Calculated properties

Formula  Symmetry  System  Functional  Remark  Hole effective mass m$_h$* harmonically averaged over directions [m_0]  experimental value
PbHgS$_2$  P3m1  -  rVV10  -  0.672  -
monoclinic HfO$_2$  P2$_1$/c  -  GLLB-SC  doubtful  3.744  -
Mo$_2$S$_3$Se  -  two-dimensional structure, biaxial in-plane strain ε = +2%  GLLB-SC  -  2.176  -
YTaO4  P-4m2  at 1.5 GPa  PBEsol  -  1.367  -
cubic CsPbBr$_3$  Pm$\bar{3}$m  [110] axis strained uniaxially by -2.4%  rSCAN  -  0.192  unstrained CsPbBr3 (Pnma): hole mass = 0.24 m_e (single crystal, angle-resolved photoelectron spectroscopy)
Bi$_2$Sb$_2$S$_3$Te$_3$  R3m  biaxially strained by +3% in the (001) plane  r2SCAN+D3(BJ)  -  0.216  -
CdI2-type MgCl$_2$  -  -  r2SCAN+D3(BJ)  -  1.319  -
ZnSiO3  R32  +4.5% uniaxial strain along [11-20]  PBE  -  1.231  -